First-principles data

Q: What does PBEsol+D3 give for a bromine substitutional on selenium (next to 1 Cd and 3 Mg) in MgCdSe2 [P6_3mc] (6.25% Br doping)?
A: The theoretical widest gap near the Fermi level is 1.316 eV and the theoretical gap between filled and empty levels is 0.000 eV.

Task: estimate the HSE06@PBE result for a neutral O vacancy (site 6 of 6) in Ga3AlO6 [Cm] (30-atom cell).
Answer: theoretical widest gap near the Fermi level 3.588 eV and theoretical gap between filled and empty levels 3.588 eV
In the lab, Al0.5Ga1.5O3 (alloy, monoclinic beta, C2/m) shows a band gap of 5.15 eV (film, XPS energy loss onset).

Task: estimate the HSE06@PBE result for an aluminum substitutional on germanium in alpha-cristobalite GeO2 (1 of 8 replaced).
Answer: theoretical widest gap near the Fermi level 4.579 eV, theoretical gap between filled and empty levels 0.645 eV, net spin moment of the cell 1 μB and largest spin moment on one atom 0.121 μB
Measurements on undoped GeO2 (rutile, P42/mnm) find a band gap of 4.68 eV.

Q: What does HSE06@PBE give for MgCd3Zn2S6 [P3m1]?
A: The theoretical widest gap near the Fermi level is 2.399 eV and the theoretical gap between filled and empty levels is 2.399 eV.

Task: estimate the GGA-PBEsol result for AlBN2 [P3m1] (biaxially strained by -1% in the (0001) plane).
Answer: theoretical widest gap near the Fermi level 3.884 eV and theoretical gap between filled and empty levels 3.884 eV

Q: What does GGA-PBEsol give for the neutral boron vacancy in schiavinatoite (BNbO4) (supercell size: 36 atoms) (remark: doubtful: the moment doesn't fit the electron count, so bands are partly filled on this k-mesh)?
A: The theoretical widest gap near the Fermi level is 2.317 eV and the theoretical gap between filled and empty levels is 0.000 eV.

Q: What does PW91 give for a neutral Zn vacancy (site 6 of 6) in Zn6S5Se [P3m1] (36-atom cell)?
A: The theoretical widest gap near the Fermi level is 2.040 eV and the theoretical gap between filled and empty levels is 0.000 eV.

Q: What does GGA-PBE give for a germanium substitutional on phosphorus in B2NP [R3m] (1 of 7 replaced)?
A: The theoretical widest gap near the Fermi level is 0.295 eV and the theoretical gap between filled and empty levels is 0.000 eV.

Q: What does r²SCAN give for neutral antisite silicon on the germanium sublattice (site 2 of 2) in SiGe5N8 [I-4] (supercell size: 28 atoms)?
A: The theoretical widest gap near the Fermi level is 2.577 eV and the theoretical gap between filled and empty levels is 2.577 eV.

Task: estimate the GFN1-xTB (tight binding) result for a sulfur substitutional on chlorine in AgCl [R-3m] (biaxial ε∥ = -3% on (111), 12.5% S).
Answer: theoretical widest gap near the Fermi level 1.296 eV and theoretical gap between filled and empty levels 0.000 eV
Experiment gives undoped AgCl (Fm-3m) a band gap of 3.33 eV (approximate).

Q: What does HSE06+D3(BJ) give for SnO2 [P3_221]?
A: The theoretical widest gap near the Fermi level is 3.481 eV and the theoretical gap between filled and empty levels is 3.481 eV.
As measured, SnO2 (phase not stated) has a band gap of 3.6 eV (bulk, approximate).

Task: estimate the HSE result for KNa5S6 [Amm2].
Answer: theoretical widest gap near the Fermi level 1.937 eV and theoretical gap between filled and empty levels 1.937 eV

Task: estimate the r2SCAN+rVV10 result for As substituting for S in Cd6S3Te2Se [P31m] (1 in 9).
Answer: theoretical widest gap near the Fermi level 0.762 eV and theoretical gap between filled and empty levels 0.000 eV

Q: What does GGA-PBEsol give for an iron substitutional on molybdenum (next to 3 S, 2 Se and 1 Te) in a sheet of Mo2S2SeTe (8.33% Fe doping)?
A: The theoretical widest gap near the Fermi level is 0.403 eV and the theoretical gap between filled and empty levels is 0.171 eV.

Task: estimate the PBEsol0 result for a neutral oxygen self-interstitial in MgCaO2 [R-3m] (supercell size: 28 atoms).
Answer: theoretical widest gap near the Fermi level 6.721 eV and theoretical gap between filled and empty levels 6.721 eV

Task: estimate the GGA-PBE result for CdMgBr2I2 [Pmm2].
Answer: theoretical widest gap near the Fermi level 2.257 eV and theoretical gap between filled and empty levels 2.257 eV

Task: estimate the GGA-PBEsol result for an arsenic substitutional on phosphorus in Cs3P2Cl9 [P-3m1] (1 of 4 replaced).
Answer: theoretical widest gap near the Fermi level 1.998 eV and theoretical gap between filled and empty levels 1.998 eV

Task: estimate the GGA-PBE result for SiGe [P1].
Answer: theoretical widest gap near the Fermi level 0.560 eV and theoretical gap between filled and empty levels 0.560 eV
Experiment gives Si0.5Ge0.5 (alloy, amorphous) an optical gap of 1.45 eV (film, hydrogenated a-Si,Ge:H, about 50 at.% Ge, glow discharge, Tauc plot).

Task: estimate the GGA-PBEsol result for a bismuth substitutional on germanium in GeSi9 [I-4] (1 of 4 replaced).
Answer: theoretical widest gap near the Fermi level 0.353 eV and theoretical gap between filled and empty levels 0.000 eV

Task: estimate the GGA-PBEsol result for wurtzite BP.
Answer: theoretical widest gap near the Fermi level 0.820 eV and theoretical gap between filled and empty levels 0.820 eV
In the lab, BP (zinc blende, F-43m) shows a band gap of 2.0 eV.

Q: What does PBE0 give for Sc8InGaAl2N12 [P-1]?
A: The theoretical widest gap near the Fermi level is 2.542 eV and the theoretical gap between filled and empty levels is 2.542 eV.

Task: estimate the GGA-PBE result for a two-dimensional crystal of P (+0.8% in-plane biaxial strain).
Answer: theoretical widest gap near the Fermi level 0.957 eV and theoretical gap between filled and empty levels 0.957 eV

Task: estimate the GLLB-SC result for MgZnSe2 [P3m1].
Answer: theoretical widest gap near the Fermi level 2.947 eV and theoretical gap between filled and empty levels 2.947 eV

Task: estimate the HSE result for a neutral Cs vacancy in Cs2O [R-3m] (36-atom cell).
Answer: theoretical widest gap near the Fermi level 0.969 eV, theoretical gap between filled and empty levels 0.280 eV, net spin moment of the cell 1 μB and largest spin moment on one atom 0.453 μB
Experimentally, undoped Cs2O (R-3m) has a band gap of 1.65 eV (powder, 4.2 K, optical absorption).

Task: estimate the HSEsol result for neutral antisite gallium on the scandium sublattice in ScGaN2 [R-3m] (+1% biaxial strain in the (0001) plane (cubic {111}), 28-atom supercell).
Answer: theoretical widest gap near the Fermi level 2.925 eV and theoretical gap between filled and empty levels 2.925 eV

Task: estimate the LDA result for a neutral lanthanum self-interstitial in orthorhombic LaTaO4 (supercell size: 24 atoms).
Answer: theoretical widest gap near the Fermi level 2.376 eV and theoretical gap between filled and empty levels 0.000 eV

Task: estimate the HSE result for InGa3N4 [P3m1].
Answer: theoretical widest gap near the Fermi level 1.891 eV and theoretical gap between filled and empty levels 1.891 eV
As measured, In0.25Ga0.75N (alloy, wurtzite, P63mc) has a band gap of 2.71 eV (film, spectroscopic ellipsometry).

Q: What does GGA-PBEsol give for rock salt LiF?
A: The theoretical widest gap near the Fermi level is 9.147 eV and the theoretical gap between filled and empty levels is 9.147 eV.
As measured, it has a band gap of 14.2 eV (single crystal, direct).

Q: What does PW91 give for a neutral Ge interstitial in Mg2TiGeO6 [R3] (40-atom cell)?
A: The theoretical widest gap near the Fermi level is 1.784 eV and the theoretical gap between filled and empty levels is 1.568 eV.

Task: estimate the HSE06@PBE result for the neutral oxygen vacancy in Zn4SO3 [P-43m] (supercell size: 32 atoms).
Answer: theoretical widest gap near the Fermi level 1.435 eV and theoretical gap between filled and empty levels 1.435 eV

Task: estimate the HSE06@PBE result for B1 PbS.
Answer: theoretical widest gap near the Fermi level 0.910 eV and theoretical gap between filled and empty levels 0.910 eV
Experimentally, it has a band gap of 0.41 eV (direct).

Task: estimate the r²SCAN result for a neutral gallium self-interstitial in In3GaP2As2 [P3m1] (supercell size: 32 atoms).
Answer: theoretical widest gap near the Fermi level 0.521 eV and theoretical gap between filled and empty levels 0.000 eV